DFT results

compound & symmetry & system & method & result & lab value \\
\hline
francium gold sulfide FrAuS & Cmcm & - & r2SCAN+rVV10 & electrons per atom (filled shells, Au 5d) 9.6; band centre from the valence band top (filled shells, Au 5d) -3.51 eV; electrons per atom (filled shells, S 3p) 4.9; band centre from the valence band top (filled shells, S 3p) -2.64 eV & - \\
Y4BiAs2 & Cmcm & - & r2SCAN+rVV10 & resistivity times mean free path along worst axis 89.4 ×10⁻¹⁶ Ω m²; spin polarisation of current 28 % & - \\
zirconium selenide Zr$_{3}$Se & Pnma & - & r2SCAN & field gradient Vzz (Se) -4.59 ×10²¹ V/m²; field gradient's asymmetry (Se) 0.39 & - \\
barium cobalt fluoride Ba$_{2}$CoF$_{6}$ & Cmce & - & HSE06 & sizes of the largest moments within atomic spheres (Co) 2.65 μB & - \\
Y-Zr-Co compound YZrCo$_{4}$ & F$\bar{4}$3m & - & r2SCAN & plasma frequency 3.36 eV; rms Fermi velocity 3.14 ×10⁵ m/s; resistivity times mean free path 15.5 ×10⁻¹⁶ Ω m²; spin polarisation of current 43 % & - \\
palladium indium telluride Pd$_{9}$In$_{2}$Te & P4/mmm & - & HSE06 & computed band gap with spin-orbit coupling 0.00 eV & - \\
francium calcium hydride Fr$_{2}$CaH$_{4}$ & I4/mmm & - & HSE06 & computed band gap 3.69 eV & - \\
strontium chromium titanium oxide Sr$_{3}$CrTi$_{2}$O$_{9}$ & C2/m & - & r2SCAN+U & electron mass (along b) 0.49 m_e; electron mass (at 20° from [101]) 0.66 m_e & - \\
MgMnV4O12 & P1 & - & r2SCAN+U shifted to the HSE06 gap & refractive index at long wavelengths 2.42; electronic permittivity 5.84; refractive index at 589 nm 2.65; birefringence at long wavelengths 0.129; birefringence at 589 nm 0.198; onset of direct absorption at 1 per μm 2.38 eV & - \\
Sr3ScBi3 & C2/m & - & r2SCAN+rVV10 & electron density of states mass 1.2 m_e; effective density of conduction states at 300 K 3.3e+19 per cm³; distance to the next conduction band 0.35 eV; hole mass 0.61 m_e; hole density of states mass 0.66 m_e; effective density of valence states at 300 K 1.3e+19 per cm³ & - \\
Sn$_{3}$Ge$_{2}$Te$_{6}$ & R$\bar{3}$m & 119Sn Mössbauer spectrum & r2SCAN+rVV10 & mean isomer shift against CaSnO3 or SnO2 2.97 mm/s & - \\
CsDyS2 & P63/mmc & - & r2SCAN+rVV10 & shear modulus 28.8 GPa; Young's modulus 72.0 GPa; Poisson ratio 0.25; density 5.25 g/cm³; hydrostatic bulk modulus 48.2 GPa; universal anisotropy index 0.03 & - \\
Y6Si2AsSe3 & C2/m & - & r2SCAN & permittivity at 633 nm (ε1) 5.6; permittivity at 633 nm (ε2) 9.1 & - \\
Ca3Tl5 & Cmcm & - & r2SCAN & volume 28.6 Å³/atom & - \\
KCaAsI$_{6}$ & P312 & - & r2SCAN+rVV10 & hole mass (in the ab plane) 5.0 m_e; hole mass (along c) 3.6 m_e & - \\
Fr$_{3}$Lu(PO$_{4}$)$_{2}$ & P$\bar{3}$m1 & - & r2SCAN & formation energy -2.72 eV/atom & - \\
palladium copper arsenide Pd$_{7}$CuAs$_{2}$ & I4/mmm & - & r2SCAN & colour CIELAB (L*) 78; colour CIELAB (a*) 3; colour CIELAB (b*) -1; colour CIELAB (C*) 3 & - \\
tapiolite-(Mn) (manganese tantalate) & - & - & r2SCAN+U & formation energy -2.99 eV/atom & - \\
KUSiO$_{5}$(OH) & P2$_{1}$ & - & r2SCAN & mean Bader basin volume (K) 20.6 Å³; mean Bader basin volume (U) 14.2 Å³; mean Bader basin volume (H) 2.2 Å³; mean Bader basin volume (Si) 2.9 Å³; mean Bader basin volume (O) 17.1 Å³ & - \\
C$_{13}$H$_{22}$SSi$_{2}$ & P$\bar{1}$ & - & r2SCAN+rVV10 & nearest neighbours (C–H) 1.09 Å; nearest neighbours (C–C) 1.22 Å; nearest neighbours (C–S) 1.76 Å; nearest neighbours (Si–C) 1.83 Å & - \\
La-Pd-Al compound La$_{2}$Pd$_{2}$Al & C2/c & - & r2SCAN & electrons per atom (filled shells, La 5d) 2.1; band centre from the Fermi level (filled shells, La 5d) -2.18 eV; electrons per atom (filled shells, La 4f) 0.2; band centre from the Fermi level (filled shells, La 4f) -1.96 eV; electrons per atom (filled shells, Pd 4d) 9.2; band centre from the Fermi level (filled shells, Pd 4d) -3.50 eV & - \\
AgSbOS & P21 & - & r2SCAN & computed band gap 0.80 eV & - \\
Cu2Mn3Ti(PO4)6 & P1 & - & r2SCAN+U & electron mass (along b) 1.8 m_e; electron mass (at 12° from [10−1]) 22 m_e & - \\
Mg-In-Al compound Mg$_{16}$InAl$_{12}$ & Cm & - & r2SCAN & mean Bader basin volume (Mg) 8.2 Å³; mean Bader basin volume (In) 35.0 Å³; mean Bader basin volume (Al) 33.9 Å³ & - \\
Au-Sn compound AuSn$_{3}$ & I4/mmm & - & r2SCAN & width of hyperbolic range 0.00 eV; mean interband ε2 from 800 to 2500 nm 50 & - \\
calcium tungstate & P2$_{1}$/c & - & r2SCAN & electron effective mass 0.57 m_e & - \\
Co2FeGe & P4/mmm & - & r2SCAN & formation energy -0.09 eV/atom & Co2FeGe (Fm-3m): formation enthalpy = -46.39 kJ/mol (powder, 298 K, high-temperature direct synthesis calorimetry) \\
Sc5Co2 & C2/c & - & r2SCAN & unscreened plasma energy of free electrons 1.60 eV; least unscreened plasma energy over polarisations 1.51 eV; lowest plasmon 13.04 eV; sunlight absorbed by an opaque piece 44 %; daylight through a 10 nm film 21 %; width of hyperbolic range 0.00 eV & - \\
NbSbO$_{4}$ & Cm & - & r2SCAN + SOC & valence spin splitting 3 meV; conduction spin splitting 0.00 meV & - \\
Ba-Rh-In compound BaRhIn & Pnma & - & r2SCAN & electrons per atom (filled shells, Ba 5p) 5.9; band centre from the Fermi level (filled shells, Ba 5p) -13.57 eV; electrons per atom (filled shells, Rh 4d) 8.7; band centre from the Fermi level (filled shells, Rh 4d) -1.72 eV; electrons per atom (filled shells, In 5s) 1.4; band centre from the Fermi level (filled shells, In 5s) -5.52 eV & - \\
Zr$_{2}$Sb$_{2}$S$_{7}$ & Imm2 & - & r2SCAN+rVV10 & electron density of states mass 2.0 m_e; effective density of conduction states at 300 K 7e+19 per cm³; distance to the next conduction band 0.69 eV; hole mass 1.4 m_e; hole density of states mass 2.4 m_e; effective density of valence states at 300 K 9.5e+19 per cm³ & - \\
RhIrIn2 & Pmmm & - & r2SCAN & states at the Fermi level 0.29 per eV per atom & - \\